First-principles data

1. SrPbPI in Pmm2: PBE+D3(BJ) (remark: without LO-TO splitting) top optical phonon 273 cm⁻¹
2. cubic sodium bromide in #225, lattice parameters set to NaCl values: GGA-PBEsol (remark: without LO-TO splitting) top optical phonon 202 cm⁻¹ [measured: unstrained NaBr (rock-salt, Fm-3m): zone-centre TO phonon 133 cm⁻¹]
3. trigonal titania in #154, +1.2% equibiaxial strain in (11-20): GGA-PBEsol (remark: without LO-TO splitting) top optical phonon 971 cm⁻¹ [measured: unstrained TiO2 (rutile, P42/mnm): highest zone-centre phonon 826 cm⁻¹ (single crystal, B2g mode)]
4. tetragonal Ba2TiTaO6 (barium titanium tantalum oxide) in #123: GGA-PBE (remark: without LO-TO splitting) top optical phonon 584 cm⁻¹
5. tetragonal LAO in #140, uniaxial [001] strain of +3%, laterally clamped: PET-MAD-S 1.6 (machine-learned potential) (remark: without LO-TO splitting) top optical phonon 737 cm⁻¹
6. orthorhombic Ga4N3P in #38: GGA-PBEsol (remark: without LO-TO splitting) top optical phonon 588 cm⁻¹
7. tetragonal Rb2PbSnI6 (rubidium lead tin iodide) in #123: GGA-PBE (remark: without LO-TO splitting) top optical phonon 110 cm⁻¹
8. Y2AlInN4 in R3m: MACE-MPA-0+D3(BJ) (machine-learned potential) (remark: without LO-TO splitting) top optical phonon 589 cm⁻¹
9. trigonal InGaNAs in #156: PET-OMAD-S+D3(BJ) (machine-learned potential) (remark: without LO-TO splitting) top optical phonon 614 cm⁻¹
10. hexagonal lithium peroxide in #194, +1.5% (0001) biaxial strain, out-of-plane dimension fixed: GGA-PBEsol (remark: without LO-TO splitting) top optical phonon 826 cm⁻¹ [measured: unstrained LiO (P63/mmc): highest zone-centre phonon 790 cm⁻¹ (powder, Raman)]
11. hexagonal tungsten disulphide in #194, lattice parameters set to WSe2 values: r2SCAN+rVV10 (remark: without LO-TO splitting) top optical phonon 415 cm⁻¹ [measured: WS2 (P63/mmc): highest zone-centre phonon 438 cm⁻¹ (at 300 K, by infrared reflectance, on a pressed pellet)]
12. rhombohedral In2TeSe in #160: PBE+D4 (remark: without LO-TO splitting) top optical phonon 207 cm⁻¹
13. orthorhombic BaZrNi8Sn2 intermetallic in #65: MACE-MPA-0 (machine-learned potential) (remark: without LO-TO splitting) top optical phonon 286 cm⁻¹
14. monoclinic Mg3CdZn4O8 (magnesium cadmium zinc oxide) in #6: SevenNet-0+D3(BJ) (machine-learned potential) (remark: without LO-TO splitting) top optical phonon 588 cm⁻¹
15. orthorhombic aluminium tantalate in #60: MACE-MPA-0 (machine-learned potential) (remark: without LO-TO splitting) top optical phonon 813 cm⁻¹
16. zinc-blende SiGe in #216, +1.6% equibiaxial strain in (110): GGA-PBEsol (remark: without LO-TO splitting) top optical phonon 400 cm⁻¹ [measured: Si0.5Ge0.5 (diamond-type random alloy, Fd-3m): highest zone-centre phonon 490 cm⁻¹ (film, 300 K, Raman scattering)]
17. monoclinic MgZn5O6 (magnesium zinc oxide) in #8: MACE-MPA-0 (machine-learned potential) (remark: without LO-TO splitting) top optical phonon 539 cm⁻¹
18. B2 ruthenium aluminide, -2.4% equibiaxial strain in (001): MACE-MPA-0 (machine-learned potential) (remark: without LO-TO splitting) top optical phonon 318 cm⁻¹
19. tetragonal Zr3TiN4 (zirconium titanium nitride) in #123, +1.5% equibiaxial strain in (001): PET-MAD-S 1.6 (machine-learned potential) (remark: without LO-TO splitting) top optical phonon 598 cm⁻¹
20. orthorhombic In3BP2As2 in #25: DFT-LDA (remark: without LO-TO splitting) top optical phonon 591 cm⁻¹
21. tetragonal Na2NiO2 (sodium nickel oxide) in #139: MACE-MPA-0 (machine-learned potential) (remark: not the ground state; without LO-TO splitting) top optical phonon 737 cm⁻¹
22. wurtzite CdTe in P63mc: PBE+D4 (remark: without LO-TO splitting) top optical phonon 146 cm⁻¹ [measured: CdTe (F-43m): highest zone-centre phonon 141 cm⁻¹ (Raman scattering)]
23. monoclinic PtNi3GeSi3 in #6: SevenNet-l3i5 (machine-learned potential) (remark: without LO-TO splitting) top optical phonon 387 cm⁻¹
24. tetragonal CuAlSiSe4 in #82, +3% equibiaxial strain in (001): GGA-PBE (remark: without LO-TO splitting) top optical phonon 382 cm⁻¹